Simulation summary

Mg₄MnSe₄Te (I-4)
functional: HSE06
computed band gap: 3.0 eV

SiSn (P-3m1), -1% uniaxial strain along [11-20]
functional: PBE0
remark: doubtful
computed band gap: 1.4 eV

RhNiPt₂Al₄ (Imm2), uniaxially strained by -1.6% along [010]
functional: HSEsol
computed band gap: 0.0 eV

MnFePtNi₅ (Amm2), uniaxially strained by +3% along [100]
functional: HSE06
computed band gap: 0.0 eV

Cd3SSe2 (P3m1)
functional: TPSS
computed band gap: 0.9 eV

NiMoF₆ (R-3)
functional: PBEsol+SOC
remark: doubtful: the gap is so narrow that the bands may be crossed or inverted
computed band gap: 0.0 eV

ordered SnSe₀.₇₅Te₀.₂₅, sheet, in-plane ε_xx = ε_yy = +2.25%
functional: SCAN+rVV10
computed band gap: 1.3 eV

MgAgAs-type ScAuSn
functional: HSE06
computed band gap: 0.3 eV

CsHgTlCl6 (P312)
functional: HSE06
computed band gap: 3.4 eV

ordered MgSe₀.₁₂₅Te₀.₈₇₅ (Fmm2), +0.75% (100) biaxial strain
functional: HSE06
computed band gap: 3.0 eV

As₄Se₂S₃ (C2/c), uniaxially strained by -1.2% along [100]
functional: revPBE0
computed band gap: 2.0 eV

BaNiIrSi₂ (I-4m2), in the BaPtIrSi₂ lattice
functional: HSE06
computed band gap: 0.0 eV

Sr₂Sc₂O₅ (P4/mmm), -3% strain along [100], no Poisson relaxation
functional: DD-RSH-CAM
computed band gap: 4.9 eV

monoclinic AlNbO₄, uniaxially strained by -0.75% along [010]
functional: PBEsol
computed band gap: 3.6 eV

RuAl2 (Fm-3m), on the lattice of PtAl2
functional: HSE12s
computed band gap: 0.0 eV
expt.: unstrained RuAl2 (Fddd): band gap 0.3 eV (polycrystal, 95% dense, Arrhenius fit of resistivity above 500 K)

BaAu₂SiS₃Se (C2), C2 ordered phase, 50% dissimilar pairs
functional: HSE06
computed band gap: 1.9 eV

BTe₃O₃F₁₅ (P6₃/m), -1.5% (0001) biaxial strain
functional: HSE06+D3
computed band gap: 6.5 eV

ScGeNO2 (Imma), on the lattice of ScTiNO2
functional: HSE06
computed band gap: 2.0 eV

Cu₂HgSiSeS₂Te (Cm), +3% strain along [001], no Poisson relaxation
functional: HSE06
computed band gap: 1.1 eV

Hf3NbSe8 (P-6m2), on the lattice of Mo3NbSe8
functional: r2SCAN+D3(BJ)
computed band gap: 0.0 eV

PNO2F6 (C2/m), at 0.5 GPa
functional: HSE06+D3
computed band gap: 5.8 eV

Sr₂Pd₃ZnGe₄ (P-4m2), uniaxially strained by -1% along [001]
functional: HSE06
computed band gap: 0.0 eV

NiAuCuIn (F-43m)
functional: PBEsol
computed band gap: 0.0 eV

Fe₉Al₂Ga (C2/m), Immm site ordering
functional: HSE06
computed band gap: 0.0 eV